Simulation summary

Mg2Si (space group Fm-3m, #225) by vdW-DF-cx -> bulk modulus B_0 59 GPa; vs expt.: bulk modulus 55 GPa